ordered ZnS0.5Se0.5 (P3m1, #156), (11-20)-plane biaxial strain: +3%, cell clamped out of plane by DFT (r2SCAN) => electron effective mass 0.15 m_e
CuBiOTe (P4/nmm), +3% uniaxial strain along [001] by DFT-PBE => lattice constant a 4.028 Å, lattice constant c 10.03 Å, density 8.488 g/cm³, mean distance to the nearest neighbour 2.528 Å, shortest distance from Bi to its first shell of neighbours 2.373 Å, longest distance from Bi to its first shell of neighbours 2.373 Å [experiment: unstrained CuBiOTe (P4/nmm): a = 4.041, c = 9.524 Å]
RuCoNi2Si8 (Cmmm, #65), at a pressure of 4 GPa by DFT-PBE => volume 13.3 Å³/atom
GeTi3O8 (P3) by MACE-MPA-0 (machine-learned potential) => formation energy -2.82 eV/atom
Ba2FeTeO6 (Fm-3m, #225) by SevenNet-l3i5 (machine-learned potential) => volume 14.3 Å³/atom
ordered Si0.5Sn0.5O2 (Cmmm, #65) by DFT-PBE (remark: without LO-TO splitting) => highest zone-center phonon 802 cm-1
Pt7Au (Fm-3m, #225) by GFN1-xTB (tight binding) (remark: without LO-TO splitting) => highest zone-center phonon 160 cm-1
TiVO4 (P21/c, #14) by DFT-PBE => lattice constant a 5.458 Å, lattice constant b 4.614 Å, lattice constant c 5.455 Å, density 4.359 g/cm³, mean distance to the nearest neighbour 1.925 Å, β of the conventional cell 115.4 °
TaW5CN5 (P3m1, #156), in the TaNb5CN5 lattice by DFT (r2SCAN) => density of states within about 0.4 eV of the Fermi level 0.505 states/eV per atom
ordered Zn0.5Cd0.5Te (P-4m2, #115) by Stillinger-Weber (force field) => volume 31.1 Å³/atom
BaCaTiSnO6 (I-4) by DFT-PBEsol (remark: doubtful: it includes the strain energy of another functional's geometry) => formation energy -2.71 eV/atom
Mn3Sn (P63/mmc, #194), in the ferromagnetic phase by DFT-PBEsol => lattice constant a 5.376 Å, lattice constant c 4.255 Å, density 8.842 g/cm³, mean distance to the nearest neighbour 2.498 Å
Si5C4Ge (I-4), -0.5% biaxial strain in the (001) plane by PET-OMAD-S+D3(BJ) (machine-learned potential) => lowest optical phonon at the zone centre (negative if imaginary) 229.8 cm⁻¹
SnGe3SSe3 (Pm, #6), +1.2% uniaxial deformation along [010] by HSE06@PBE => computed band gap 1.20 eV
Mo4SSe6Te (Pm, #6) by PBE+D3(BJ) => hole mass (harmonic mean over directions) 1.068 m_e
Ga6AsN5 (P31m) by GFN1-xTB (tight binding) => shear modulus (Hill average) 46.25 GPa, Young's modulus (Hill average) 117.4 GPa, elastic constant C11 153.3 GPa, elastic constant C12 55.72 GPa, elastic constant C13 43.56 GPa, elastic constant C33 168.9 GPa
B2NAs (P3m1, #156), at a pressure of 2 GPa by GFN1-xTB (tight binding) => volume 10.4 Å³/atom
ZrCrN2 (P-6m2, #187) by SevenNet-0 (machine-learned potential) (remark: not the ground state) => lowest optical phonon at the zone centre (negative if imaginary) 152.1 cm⁻¹
NaNiTeO4 (Imma, #74) by DFT (r2SCAN) => largest spin moment on one atom 1.670 μB
wolframite-type nickel(II) tungstate, +1% uniaxial deformation along [100] by LDA+U (remark: not the ground state) => magnetic moment 0.33 μB/atom
orthorhombic lead monoxide by PBE+D3(BJ) => volume 19.4 Å³/atom [experiment: volume 19.08 Å³/atom (diffraction)]
RhCo (R-3m, #166), biaxial ε∥ = -3%, (0001) plane by CHGNet 0.3.0 (machine-learned potential) => energy relative to the unstrained cell 31.48 meV/atom, mean in-plane stress, positive in tension -14.78 GPa
hcp cadmium metal, at a pressure of 6 GPa by DFT-PBEsol => lowest optical phonon at the zone centre (negative if imaginary) 54.04 cm⁻¹
Ba2ZrSnO6 (Fm-3m, #225), -0.75% uniaxial deformation along [111] by DFT-PBE => electron effective mass 0.46 m_e
antiperovskite Fe3AlC by DFT (LDA) => density of states within about 0.2 eV of the Fermi level 1.178 states/eV per atom, spin polarisation near the Fermi level -43.26 %, largest spin moment on one atom 0.471 μB
ordered PdGe0.25Si0.75 (R3, #146), in the Co4GeSi3 lattice by DFT-PBE => mean distance to the nearest neighbour 2.376 Å, mean distance from the Pd site to its 13 nearest neighbours 2.571 Å
ordered W0.75Mo0.25S2 (P-6m2, #187) by DFT (r2SCAN) => computed band gap 0.93 eV [experiment: W0.75Mo0.25S2 (alloy, P63/mmc): band gap 2.27 eV (1 layer, 300 K, scanning tunnelling spectroscopy)]
wurtzite magnesium telluride, biaxial ε∥ = -1.5%, (10-10) plane by DFT-PBEsol => hole mass (harmonic mean over directions) 0.442 m_e
HfPtS4 (P2/m), -1% biaxial strain in the (100) plane by PBE+D3(BJ) => energy relative to the unstrained cell 2.004 meV/atom, mean in-plane stress, positive in tension -1.511 GPa
AlPNAs (P-6m2, #187) by vdW-DF-cx => density of states within about 0.2 eV of the Fermi level 0.700 states/eV per atom, mean Fermi velocity 3.092 10⁵ m/s
GaAl2As3 (I-4m2, #119), uniaxially strained by +2% along [001], zero transverse strain by GFN1-xTB (tight binding) => energy relative to the unstrained cell 2.356 meV/atom, uniaxial stress, positive in tension 1.672 GPa
HfWCo (Fmmm), +0.75% biaxial strain in the (100) plane by DFT-PBEsol => density of states within about 0.2 eV of the Fermi level 0.808 states/eV per atom, energy relative to the unstrained cell 2.014 meV/atom, mean in-plane stress, positive in tension 2.927 GPa